r2SCAN meta-GGA gives ScGaAl2N4 (No. 65) a volume per atom of 9 Å^3/atom. PET-OMAD-S (machine-learned potential) gives Mg4CdSSe4 (Imm2) a volume per atom of 26 Å^3/atom. DFT-LDA gives TlCu3S2 (No. 12) a volume per atom of 17 Å^3/atom. B1WC gives AgAuI2 (No. 12) a volume per atom of 32 Å^3/atom. r2SCAN meta-GGA gives La2NiCu (Amm2) a volume per atom of 24 Å^3/atom. In experiments on PbSe (Fm-3m), the volume is 28.71 Å³/atom (diffraction). optPBE-vdW gives PbSe (No. 186) a volume per atom of 34 Å^3/atom. r2SCAN meta-GGA gives BaHSCl (No. 186) a volume per atom of 26 Å^3/atom. MACE-MPA-0 (machine-learned potential) gives SiGe5O12 (No. 1) a volume per atom of 14 Å^3/atom. Experimentally, TiSe (P63/mmc) has a volume of 17.06 Å³/atom (diffraction). PET-OMAD-S (machine-learned potential) gives TiSe (P-6m2) a volume per atom of 16 Å^3/atom. PET-MAD-S 1.6 (machine-learned potential) gives Sn2GeSTe2 (No. 156) a volume per atom of 29 Å^3/atom. MACE-MPA-0 (machine-learned potential) gives HfAg5 (No. 123) ((001) in-plane biaxial strain of +2%) a volume per atom of 19 Å^3/atom. r2SCAN-L predicts that Ga3Al2N2Sb3 (R3m) has a volume per atom of 22 Å^3/atom. HSE06 hybrid DFT gives ZrTi2GeO8 (No. 65) a volume per atom of 11 Å^3/atom. r2SCAN meta-GGA gives HfMo2N2 (No. 71) a volume per atom of 12 Å^3/atom. HSE06 hybrid DFT predicts that Cd2LaS3 (P-3m1) has a volume per atom of 22 Å^3/atom. MS0 gives Ag2CdGeTe3Se (No. 8) a volume per atom of 30 Å^3/atom. DFT-LDA predicts that Li2TlBiBr6 (R-3) has a volume per atom of 30 Å^3/atom. DFT (PBEsol) predicts that Nb2Ni (No. 140) has a volume per atom of 15 Å^3/atom. mBEEF predicts that Cd2SnSiP4 (No. 82) ((110) in-plane biaxial strain of +2.4%) has a volume per atom of 24 Å^3/atom. r2SCAN+D3(BJ)-ATM gives TiNb2TaC4 (No. 47) a volume per atom of 11 Å^3/atom. DFT-LDA predicts that InGaBP3 (Imm2) has a volume per atom of 18 Å^3/atom. DFT-LDA gives GaAl3SbAs3 (No. 160) (ε_[1-100] = -3.6%, uniaxial) a volume per atom of 23 Å^3/atom. r2SCAN meta-GGA predicts that SrCaHf2N4 (No. 99) ((001) in-plane biaxial strain of +0.8%) has a volume per atom of 16 Å^3/atom. vdW-DF2 gives Sr2Pd2FeRuGe4 (No. 21) (remark: doubtful) a volume per atom of 22 Å^3/atom.